Computed values

Compound, Symmetry, Case, experiment, Functional, Remark, Result
La4In2O, I4/mmm, -, -, MACE-MPA-0 (machine-learned potential), -, K_0 52 GPa
CePt4In, F-43m, -2% biaxial strain in the (001) plane, -, r²SCAN, "doubtful: the average over energy may be far from the value at the Fermi level itself, and can even change the other way", electronic density of states near the Fermi level (within about 0.2 eV) 0.734 states/eV per atom
RbCoGaF₆, P3̄1m, -, -, r²SCAN, -, magnetic moment per atom 0.36 μ_B/atom
L12 PdCu₃, -, uniaxial [110] strain of +1.5%, -, WC, "doubtful: the k-mesh, or the interpolation on it, may be too coarse", electronic density of states near the Fermi level (within about 0.2 eV) 0.367 states/eV per atom; mean Fermi velocity ⟨v_F⟩ 7.033 10⁵ m/s
NiAuSn2, P21/m, -, -, HSE, -, electronic density of states near the Fermi level (within about 0.2 eV) 0.265 states/eV per atom
LiScRhSb, F4̄3m, -, -, SevenNet-0 (machine-learned potential), -, mean atomic volume 16.8 Å3/atom
V2W3O12, Pbcn, -, -, r²SCAN, -, formation energy per atom -2.39 eV atom⁻¹
BaSrHfS₄, Cmmm, -, -, GGA-PBEsol, -, highest Gamma-point phonon wavenumber of the calculated cell 478.7 cm-1; energy relative to the I4mm ordering 0.215 meV/atom
NbWRu2Rh2, Imm2, -, -, SevenNet-l3i5 (machine-learned potential), -, mean atomic volume 15.5 Å3/atom
ordered ScAs₀.₇₅P₀.₂₅, Pm3̄m, -, -, GGA-PBEsol, -, K_0 95 GPa
Li₂CN₂, I4/mmm, +0.5% biaxial strain parallel to (001), -, r²SCAN, -, electron effective mass 0.74 m_e
Pt₅Al, P4/mmm, -, -, EAM (force field), -, G_H 57.60 GPa; aggregate Young's modulus Y (VRH) 159.5 GPa; elastic stiffness c11 332.8 GPa; elastic stiffness c12 183.7 GPa; elastic stiffness c13 197.5 GPa; elastic stiffness c33 259.5 GPa
HfZr5O6, P-62m, -, -, HSE, -, K_0 217 GPa
Hf₂Sn₃Te₁₀, P3̄m1, -, -, DFT-LDA, -, electronic density of states near the Fermi level (within about 0.4 eV) 0.415 states/eV per atom
Ag₄Sn, C2/m, +3.6% biaxial strain parallel to (100), -, r²SCAN, doubtful, E(ε) − E(0) 8.749 meV/atom
Ga4Al3SbAs6, R3m, -, -, SevenNet-l3i5+D3(BJ) (machine-learned potential), -, "elastic stiffness c44 23.33 GPa; Voigt-Reuss-Hill Poisson ratio ν_VRH 0.320; Vickers hardness predicted by an empirical model 3.989 GPa; speed of sound (longitudinal, polycrystalline) 4.634 km s⁻¹; S-wave velocity of the polycrystalline material 2.387 km s⁻¹; Debye temperature from elastic constants 276.6 K"
Sc₂AlSe, R3m, -, -, PET-MAD-S 1.6 (machine-learned potential), without LO-TO splitting, top zone-centre optical mode 315 cm-1
Hg₅SSeTe₃, R3m, +1.6% biaxial strain parallel to (0001), -, r2SCANh, -, calculated electronic band gap 0.00 eV
TaPt₃, Pm3̄m, -1% biaxial strain parallel to (110), unstrained TaPt3 (Pmmn): volume = 15.39 Å³/atom (diffraction), SevenNet-0 (machine-learned potential), -, mean atomic volume 15.9 Å3/atom
Al₇P₄Sb₃, R3, -3% biaxial strain parallel to (112̄0), -, r²SCAN, -, hole eff. mass (directional harmonic avg.) 0.397 m_e; E(ε) − E(0) 20.90 meV/atom; mean in-plane normal stress in the tension-positive convention -4.761 GPa
TaWO₅, C2/c, -, -, GAM, doubtful: it relaxed to a cell whose proportions differ from the given one's by over 8%, mean atomic volume 12.5 Å3/atom
Cd₆Zn₄Se₂TeS₇, Pm, -, -, PET-OMat-S (machine-learned potential), -, mean atomic volume 25.3 Å3/atom
Pb₄Mg₂Se₅Te, P3̄m1, -, -, GGA-PBEsol, without LO-TO splitting, top zone-centre optical mode 259 cm-1
Be₂AlGaSi₂P₆, P1, -, -, MACE-MPA-0 (machine-learned potential), -, K_0 84 GPa
YWO₄, I4₁/a, at a pressure of 6 GPa, -, PET-OMat-S (machine-learned potential), -, mean atomic volume 11.8 Å3/atom
RuNi2Cu2, Imm2, -, -, GGA-PBEsol, -, mean atomic volume 11.4 Å3/atom
C₈H₁₈N₂Te₄, C2/m, -, -, rVV10, -, hole eff. mass (directional harmonic avg.) 1.150 m_e
chalcopyrite CuGaS₂, -, uniaxial [100] strain of +1.5%, "unstrained CuGaS2 (chalcopyrite, I-42d): band gap = 2.53 eV (298 K, direct)", PBE0, -, calculated electronic band gap 2.82 eV
La₂NiSb, Pnma, uniaxial [001] strain of +2%, -, v2-sregTM, -, electronic density of states near the Fermi level (within about 0.4 eV) 0.823 states/eV per atom
MgHgZn₈Se₆Te₄, C2, -, -, SOGGA, -, mean atomic volume 25.3 Å3/atom
ordered Zr₀.₅Ti₀.₅O₂, I4₁md, at a pressure of 6 GPa, "Zr0.5Ti0.5O2 (alloy, Pbcn) at ambient pressure: band gap = 3.65 eV (diffuse reflectance at room temperature)", HSE, -, calculated E_g (direct) 4.193 eV
Sr2RuCuZn6, C2/m, +3% biaxial strain in the (001) plane, -, r²SCAN, -, mean atomic volume 21.0 Å3/atom